DFT results

Crystal & Symmetry & System & Theory & Remark & Result & experiment \\
\hline
Zn₃Mg₄O₇ & R3̄m, rhombohedral & ε_biax = -3% in the (0001) plane, all other strains zero & GGA-PBEsol & - & average electron effective mass 0.35 m_e & - \\
CaO₆Br₂ & C2/c, monoclinic & - & AM05 & - & calculated bandgap energy 3.15 eV & - \\
NbCrN₂ & Cm, monoclinic & - & GGA-PBEsol & - & ΔEf -0.98 eV per atom & - \\
SrCaV2O7 & C2 & on the lattice of CaCdV2O7 & r²SCANh & - & calculated minimum vertical band gap 4.825 eV & - \\
Sn₃Pb₃S₄Se₂ & P3m1, trigonal & - & HSE & - & average electron effective mass 0.21 m_e & - \\
Ga₂MgSrBaP₄ & Cm, monoclinic & - & HSE & - & calculated bandgap energy 0.89 eV & - \\
Co₃AsO₈ & R3̄m, rhombohedral & - & PET-OMat-S (machine-learned potential) & - & elastic tensor component C44 65.11 GPa; Poisson's ratio (Hill) 0.253; polycrystalline longitudinal sound velocity 6.047 km/s; polycrystalline shear wave velocity 3.478 km/s; Debye temperature from elastic wave velocities 522.8 K & - \\
AgCo₂Nb & Pm3̄m, cubic & - & AM05 & doubtful: it includes the strain energy of another functional's geometry & ΔEf 0.11 eV per atom & - \\
TeAsBr & P21/m & - & HSE06+D3 & - & volumetric mass density 5.259 g/cm3; mean distance to the closest neighbouring atom 2.755 Å; cell parameter a 6.658 Å; b 3.927 Å; unit-cell parameter c 6.827 Å; angle β between the conventional lattice vectors a and c 92.19 deg & - \\
NiAgIr6 & P4/mmm & on the lattice of PtAgIr6 & GGA-PBEsol & - & bulk modulus B 265 GPa & - \\
Ru3CoCu6Al2 & Cm & +1.5% uniaxial strain along [010] & HSE & - & net spin moment 0.33 μB per atom & - \\
VMn2Si & P4/mmm & +1.5% biaxial strain in the (001) plane & GGA-PBEsol & - & net spin moment 0.22 μB per atom & - \\
MnRh5Ni2 & I4/mmm & - & r²SCAN & - & cell parameter a 3.760 Å; unit-cell parameter c 14.75 Å; volumetric mass density 10.94 g/cm3; mean distance to the closest neighbouring atom 2.586 Å & - \\
AlPtCoTi & Pmma, orthorhombic & -0.75% uniaxial deformation along [010] & r²SCAN-L & - & density of electronic states g(E) within roughly 0.2 eV on either side of the Fermi level 0.636 states/eV per atom & - \\
SnAg₃ & Imm2, orthorhombic & - & GGA-PBEsol & - & density of electronic states g(E) within roughly 0.2 eV on either side of the Fermi level 0.273 states/eV per atom; Fermi velocity averaged over the Fermi surface 10.39 10⁵ m/s; energy relative to the Pmmn phase 44.89 meV atom⁻¹ & - \\
InB4N5 & I-4 & - & SevenNet-l3i5 (machine-learned potential) & - & elastic tensor component C44 170.3 GPa; Poisson's ratio (Hill) 0.263; polycrystalline longitudinal sound velocity 9.389 km/s; polycrystalline shear wave velocity 5.326 km/s; Debye temperature from elastic wave velocities 902.6 K & - \\
TlZn₂Nb & P4/mmm, tetragonal & - & PET-MAD-S 1.6 (machine-learned potential) & - & lowest zone-centre optic mode frequency (negative when imaginary) 99.34 cm⁻¹ & - \\
MnCu₄Si₂S₇ & C2, monoclinic & - & r²SCAN & - & average electron effective mass 1.62 m_e & - \\
C8H20Cl4Se2Sn & P21/c & - & rVV10 & - & V/N 11.7 Å³/atom & volume = 11.92 Å³/atom (120 K, diffraction) \\
CmO₂ & Fm3̄m, cubic & - & PBEsol+U+SOC & - & largest atomic spin magnetic moment 6.154 μ_B; magnitude of the largest atomic orbital magnetic moment 0.329 μ_B & - \\
Zn₃Mg₃S₂Se₄ & P3m1, trigonal & - & GGA-PBEsol & - & lowest zone-centre optic mode frequency (negative when imaginary) 32.82 cm⁻¹; ε∞ (isotropic average) 5.651; directionally averaged long-wavelength refractive index 2.377 & - \\
Co₂CuFeLa₄Ge₈ & Cm, monoclinic & at 2.5 gigapascals & LDA & - & density of electronic states g(E) within roughly 0.4 eV on either side of the Fermi level 0.582 states/eV per atom & - \\
SnZnAgNaS₄ & I4̄, tetragonal & ε_biax = +1% in the (100) plane & r²SCAN & - & V/N 23.8 Å³/atom & - \\
In4Al3Sb7 & R3m & R3m order with 29% unlike pairs & PET-OMat-S (machine-learned potential) & - & ΔEf -0.11 eV per atom & - \\
ZrCo2As2 & P-3m1 & on the lattice of ZrCo2P2 & r²SCAN & - & mean distance to the closest neighbouring atom 2.280 Å; mean bond length between the As site and its 4 nearest neighbours 2.202 Å & - \\
Sr2LiPd4Sb3 & P-4m2 & - & PET-OMat-S (machine-learned potential) & - & ΔEf -0.80 eV per atom & - \\
Lu₂Pb₂O₅ & P4/mmm, tetragonal & - & HSE & doubtful: the cell is unstable against strain in DFT & elastic tensor component C11 106.1 GPa; elastic tensor component C12 206.3 GPa; elastic tensor component C13 69.47 GPa; elastic tensor component C33 134.8 GPa; elastic tensor component C44 23.94 GPa & - \\
ordered InBr₀.₈I₀.₂ & C2/m, monoclinic & - & SCAN & doubtful & average electron effective mass 0.29 m_e & - \\
In₃NaP₂Te₂ & P4̄m2, tetragonal & - & r²SCAN & - & average electron effective mass 0.12 m_e & - \\
InCoFeHf & F4̄3m, cubic & - & PET-OMat-S (machine-learned potential) & without LO-TO splitting & highest optical phonon frequency at Γ 219 cm⁻¹ & - \\
S & C2/m & at 4 GPa & r²SCAN+D3(BJ) & - & cell parameter a 10.06 Å; b 6.997 Å; unit-cell parameter c 4.993 Å; volumetric mass density 2.647 g/cm3; mean distance to the closest neighbouring atom 1.866 Å; distance from sulfur to the closest atom in its first coordination shell 1.864 Å & S (rhombic α, Fddd) at ambient pressure: density = 2.07 g/cm³ (293 K) \\
D022 Al₃Nb & I4/mmm, tetragonal & - & PET-OMAD-S (machine-learned potential) & - & V/N 15.7 Å³/atom & - \\